{"formula": "indium(I) iodide (InI)", "sg": "No. 63", "xc": "DFT-PBE", "computed band gap [eV]": 1.3}
{"formula": "MnZn₃", "sg": "No. 123", "case": "-0.8% (001) biaxial strain", "xc": "DFT-PBEsol", "εzz (z normal to the (001) plane) [%]": 0.875}
{"formula": "MoReS₄", "sg": "No. 187", "xc": "LDA (VWN)", "electronic DOS in a window of about ±0.2 eV centered on the Fermi energy [states/eV per atom]": 0.612, "largest single-site spin moment (m_max) [μB]": 0.000}
{"formula": "Al₃NPAs", "sg": "No. 156", "xc": "PET-OMAD-S (machine-learned potential)", "bulk modulus B [GPa]": 91}
{"formula": "Sc2InGaN4", "sg": "R-3m", "xc": "DFT-PBEsol", "remark": "without LO-TO splitting", "highest-frequency Γ mode without LO–TO splitting [1/cm]": 629}
{"formula": "HgMg₃S₂Se₂", "sg": "No. 156", "case": "-2% (112̄0) biaxial strain", "xc": "DFT-PBEsol", "total energy per atom referenced to zero strain [meV per atom]": 4.299, "average of the two in-plane principal stresses (tension taken as positive) [GPa]": -1.303}
{"formula": "ferroelectric LiNbO3", "sg": "R3c", "xc": "DFT-PBE", "remark": "doubtful", "electron effective mass [mₑ]": 1.45}
{"formula": "MoCo₃", "sg": "No. 221", "case": "using the NbCo₃ cell parameters", "xc": "DFT-PBEsol", "magnetization M [Bohr magnetons per atom]": 0.2}
{"formula": "CdZn₂S₃", "sg": "No. 119", "case": "+2% (001) biaxial strain, out-of-plane dimension fixed", "xc": "PET-OMat-S (machine-learned potential)", "total energy per atom referenced to zero strain [meV per atom]": 7.067, "average of the two in-plane principal stresses (tension taken as positive) [GPa]": 2.468}
{"formula": "Mn2SSe", "sg": "R-3m", "case": "+3% biaxial strain in the (0001) plane", "xc": "DFT-PBEsol", "largest single-site spin moment (m_max) [μB]": 3.959, "total energy per atom referenced to zero strain [meV per atom]": 11.38, "average of the two in-plane principal stresses (tension taken as positive) [GPa]": 3.756}
{"formula": "ScGa₃O₆", "sg": "No. 146", "xc": "DFT-PBE", "ρ [g/cc]": 5.523, "average distance from each atom to its closest neighbor [Å]": 1.964, "cell parameter a [Å]": 5.133, "c-axis lattice parameter [Å]": 13.84, "average distance from the Sc site to its 6 nearest neighbors [Å]": 2.125}
{"formula": "α-silicon nitride", "lab value": "formation enthalpy -828.9 kJ/mol (α)", "xc": "DFT-PBEsol", "E_f [eV/atom]": -1.2}
{"formula": "AuMnP", "sg": "P-62m", "xc": "WC", "electronic DOS in a window of about ±0.2 eV centered on the Fermi energy [states/eV per atom]": 0.753, "spin polarization near EF [%]": -32.24, "largest single-site spin moment (m_max) [μB]": 3.289}
{"formula": "rhombohedral BiFeO3", "sg": "R3c", "case": "at 7.5 GPa", "xc": "mBJ", "computed band gap [eV]": 2.3}
{"formula": "HgP₄", "sg": "No. 14", "xc": "DFT-PBEsol", "mean atomic volume [Å³ per atom]": 21}
{"formula": "Pb₂VO₄", "sg": "No. 135", "xc": "DFT-r2SCAN", "largest single-site spin moment (m_max) [μB]": 1.040}
{"formula": "Ni₃Ag₃Sn₂", "sg": "No. 6", "case": "+2.4% (001) biaxial strain", "xc": "DFT-PBE", "mean atomic volume [Å³ per atom]": 17}
{"formula": "Sc₃Fe₂O₇", "sg": "No. 8", "xc": "PBE+U", "cell parameter a [Å]": 5.798, "lattice parameter b [Å]": 17.05, "c-axis lattice parameter [Å]": 5.774, "angle β between the conventional lattice vectors a and c [degrees]": 90.60}
{"formula": "BaO6BrCl", "sg": "Cc", "xc": "HSE06@PBE", "computed band gap [eV]": 5.7}
{"formula": "MgCdO₂", "sg": "No. 129", "xc": "rev-vdW-DF2", "mean atomic volume [Å³ per atom]": 12}
{"formula": "CdZn₃O₄", "sg": "No. 160", "xc": "DFT-r2SCAN", "electron effective mass [mₑ]": 0.13}
{"formula": "Ag₂PdBr₄", "sg": "No. 123", "xc": "DFT-PBEsol", "E_f [eV/atom]": -0.3}
{"formula": "Pd₂LiBi", "sg": "No. 221", "xc": "DFT-r2SCAN", "remark": "doubtful: it includes the strain energy of another functional's geometry", "configurational energy (Fm3̄m ordering taken as zero) [meV per atom]": 101.7}
{"formula": "D022 VPt₃", "sg": "No. 139", "case": "-1% uniaxial deformation along [110]", "lab value": "unstrained VPt3 (I4/mmm): a = 3.861, c = 7.824 Å (diffraction)", "xc": "DFT-PBEsol", "cell parameter a [Å]": 3.824, "c-axis lattice parameter [Å]": 7.867, "ρ [g/cc]": 18.37, "average distance from each atom to its closest neighbor [Å]": 2.690, "shortest V–X distance (X in the first shell) [Å]": 2.690, "longest V bond length in the first coordination shell [Å]": 2.743}
{"formula": "Zn2PCl", "sg": "P3m1", "case": "+0.75% biaxial strain in the (0001) plane", "xc": "PBE+D3(BJ)", "computed band gap [eV]": 0.0}
{"formula": "HfTa₂CN₂", "sg": "No. 156", "xc": "DFT-r2SCAN", "mean atomic volume [Å³ per atom]": 11}
{"formula": "GaAl₄Sb₅", "sg": "No. 44", "case": "+2% strain along the [010] axis, no transverse cell relaxation", "lab value": "Al0.8Ga0.2Sb (alloy, F-43m): band gap 1.49 eV (300 K, cast ingot, p-type 8.6e17 to 2.8e18 cm-3, optical)", "xc": "r2SCAN+rVV10", "computed band gap [eV]": 1.2}
{"formula": "TlAlSb₂", "sg": "No. 115", "xc": "MACE-MPA-0+D3(BJ) (machine-learned potential)", "bulk modulus B [GPa]": 52}
{"formula": "CuPt-ordered GaAlAs2", "sg": "R3m", "xc": "GLLB-SC", "computed band gap [eV]": 1.5}
{"formula": "MoV₃Se₈", "sg": "No. 12", "xc": "DFT-PBEsol", "mean atomic volume [Å³ per atom]": 18}
{"formula": "Co₂PdNi₂", "sg": "No. 166", "xc": "EAM (force field)", "G_Hill [GPa]": 63.78, "polycrystalline Young's modulus (Hill) [GPa]": 170.2, "second-order elastic constant C11 [GPa]": 273.6, "second-order elastic constant C12 [GPa]": 126.7, "second-order elastic constant C13 [GPa]": 110.5, "second-order elastic constant C33 [GPa]": 301.8}
{"formula": "Cd₅ZnSSe₅", "sg": "No. 8", "xc": "DFT-PBE", "harmonic mean of the directional hole effective masses [mₑ]": 0.198}